Calculated properties

Cs4CaU3O12 (Im-3m)
functional: r2SCAN
volume: 17.2 Å³/atom

C<sub>14</sub>H<sub>14</sub>B<sub>2</sub>N<sub>2</sub>O<sub>12</sub>Pt (P-1, no. 2)
functional: r2SCAN+rVV10
volume: 9.5 Å³/atom
measured: volume 10.03 Å³/atom (173 K, diffraction)

AlTe (C2/m, no. 12)
functional: r2SCAN+rVV10
volume: 31.5 Å³/atom

Sc5Rh2 (C2/c)
functional: r2SCAN
volume: 21.1 Å³/atom

SrIrF<sub>5</sub> (C2/c, no. 15)
functional: r2SCAN
volume: 16.7 Å³/atom

C<sub>14</sub>H<sub>16</sub>N<sub>6</sub>NiO<sub>4</sub>S<sub>2</sub> (P-1, no. 2)
functional: r2SCAN+rVV10
volume: 10.2 Å³/atom
measured: volume 11.07 Å³/atom (123 K, diffraction)

Hf<sub>2</sub>ZrZn (P4/mmm, no. 123)
functional: r2SCAN
volume: 20.4 Å³/atom

Rb2KBP2 (C2/c)
functional: r2SCAN+rVV10
volume: 30.7 Å³/atom

C<sub>10</sub>H<sub>8</sub>N<sub>2</sub>O<sub>8</sub>Se<sub>2</sub>V<sub>2</sub> (P-1, no. 2)
functional: r2SCAN+rVV10
volume: 11.0 Å³/atom

CePtSb (F-43m, no. 216)
functional: r2SCAN+rVV10
volume: 25.4 Å³/atom

La3Pd5 (Cmcm)
functional: r2SCAN
volume: 22.1 Å³/atom

ordered Mg<sub>2.5</sub>Zn<sub>0.5</sub>Pd<sub>2</sub> (P4/mmm, no. 123)
functional: r2SCAN
volume: 16.0 Å³/atom

Lu4Al2O9 (P21/c)
functional: r2SCAN
volume: 12.8 Å³/atom

Y<sub>4</sub>RuPd (C2/c, no. 15)
functional: r2SCAN
volume: 25.6 Å³/atom

C<sub>10</sub>H<sub>10</sub>N<sub>2</sub>O (P-1, no. 2)
functional: r2SCAN+rVV10
volume: 8.6 Å³/atom
measured: volume 9.31 Å³/atom (173 K, diffraction)

PdGa5 (P21/m)
functional: r2SCAN
volume: 17.8 Å³/atom
measured: PdGa5 (I4/mcm): volume 17.33 Å³/atom (diffraction)

LaCuNb<sub>2</sub>O<sub>7</sub>Br (P4/mmm, no. 123)
functional: r2SCAN+U
volume: 14.8 Å³/atom

WMnRuGa (F-43m, no. 216)
functional: r2SCAN
volume: 13.4 Å³/atom

Ca<sub>2</sub>AgSi<sub>3</sub> (Fddd, no. 70)
functional: r2SCAN
volume: 21.5 Å³/atom
measured: Ca2AgSi3 (Fmmm): volume 21.55 Å³/atom (diffraction)

Ti<sub>4</sub>C<sub>2</sub>SbTe (P-6m2, no. 187)
functional: r2SCAN
volume: 15.0 Å³/atom

Na<sub>3</sub>Li<sub>2</sub>AlSi<sub>2</sub>O<sub>8</sub> (Cmce, no. 64)
functional: r2SCAN
volume: 11.4 Å³/atom

SrP<sub>2</sub>O<sub>6</sub> (C2/c, no. 15)
functional: r2SCAN
volume: 14.3 Å³/atom
measured: SrP2O6 (P21/c): volume 13.76 Å³/atom (diffraction)

La<sub>2</sub>RhGa<sub>3</sub> (Fmmm, no. 69)
functional: r2SCAN
volume: 23.3 Å³/atom

LaMgPd4Al2 (R-3m)
functional: r2SCAN
volume: 17.9 Å³/atom

Ba<sub>5</sub>CaMg<sub>3</sub> (P6<sub>3</sub>/mcm, no. 193)
functional: r2SCAN
volume: 46.6 Å³/atom

Ti<sub>5</sub>Rh<sub>4</sub>Pt (P4/mmm, no. 123)
functional: r2SCAN
volume: 14.9 Å³/atom

MnNb<sub>2</sub>Se<sub>6</sub> (C2/m, no. 12)
functional: r2SCAN+rVV10
volume: 22.3 Å³/atom

Y<sub>6</sub>AuIn<sub>5</sub> (Cmmm, no. 65)
functional: r2SCAN
volume: 26.0 Å³/atom

HfCrAl6 (P4/mmm)
functional: r2SCAN
volume: 15.9 Å³/atom

ScMnAsO (P4/nmm, no. 129)
functional: r2SCAN
volume: 15.4 Å³/atom

Sc<sub>2</sub>AgAl (P4/mmm, no. 123)
functional: r2SCAN
volume: 19.7 Å³/atom

SiCl<sub>4</sub> (P2<sub>1</sub>/c, no. 14)
functional: r2SCAN+rVV10
volume: 27.4 Å³/atom